Simulation summary

Task: estimate the GGA-PBEsol result for CsGaSe2 in C2/c, no. 15.
Answer: theoretical widest gap in the density of states around EF 2.466 eV and theoretical electronic gap between occupied and empty levels 2.466 eV

Task: estimate the GGA-PBEsol result for MnTiVS4 in Cm.
Answer: magnetic moment per atom 0.35 μB per atom

Task: estimate the r2SCAN+SOC result for a (11-20) slab of SrGa5 in P6/mmm, no. 191 (6.8 Å thick).
Answer: electronic density of states near the Fermi level (within about 0.2 eV) 0.300 states/eV per atom

Task: estimate the HISS result for a (100) slab of Be4B (tetraberyllium boride) in P4/nmm, no. 129 (10.0 Å thick).
Answer: theoretical electronic band gap 0.00 eV

Task: estimate the SevenNet-l3i5 (machine-learned potential) result for Ir2CoAl4 in R-3m.
Answer: cell volume per atom 14.7 Å³/atom

Task: estimate the r²SCAN result for a (10-10) slab of Sc3RhAl3Si2 in P-62m, no. 189 (11.4 Å thick).
Answer: work function Φ 3.42 eV

Task: estimate the GGA-PBEsol result for a (11-20) slab of CsCaSbBr6 in P312, no. 149 (11.0 Å thick).
Answer: surface energy γ 0.18 J m⁻²

Task: estimate the GGA-PBEsol result for a (10-10) slab of K2MnGeF6 in R-3, no. 148 (7.0 Å thick).
Answer: surface energy γ 0.15 J m⁻²

Q: What does r²SCAN give for a (010) slab of CsInBr3 in P-1, no. 2 (7.5 Å thick)?
A: The surface energy γ is 0.12 J m⁻².

Task: estimate the HSE06 result for a (100) slab of ScFe4P2 in P42/mnm, no. 136 (10.2 Å thick).
Answer: magnetic moment per atom 1.52 μB per atom

Q: What does BLYP give for a (001) slab of TiVGe in P4/nmm, no. 129 (21.0 Å thick)?
A: The work function Φ is 2.95 eV.

Q: What does r2SCAN+rVV10 give for a (010) slab of CaMnF6 in C2/m, no. 12 (14.3 Å thick)?
A: The theoretical electronic band gap is 2.18 eV.

As measured, CuMnAs (tetragonal Cu2Sb type, P4/nmm) has an ordered moment of 3.6 μB (film, for Mn, 300 K, neutron diffraction).
Task: estimate the GGA-PBEsol result for CuMnAs in P4/nmm.
Answer: electronic density of states near the Fermi level (within about 0.4 eV) 0.406 states/eV per atom and highest spin magnetic moment among all atomic sites 2.983 Bohr magnetons

Q: What does GGA-PBEsol give for a (001)-oriented film of NiCuTe (roughly 12 angstroms thick, using the ordered phase's crystallographic axes, outermost copper atoms replaced by manganese)?
A: The magnetic moment per atom is 0.72 μB per atom.

Q: What does HSE06+D3 give for a two-dimensional structure of InTe (indium monotelluride) in R-3m, no. 166 (1-layer-thick film)?
A: The ionization potential (IP) is 5.81 eV.

Q: What does r²SCAN give for NaTl3Br4 in Cmmm, no. 65?
A: The cell length a is 9.318 Å, the length of lattice vector b is 13.05 Å and the unit-cell edge length c is 4.576 Å.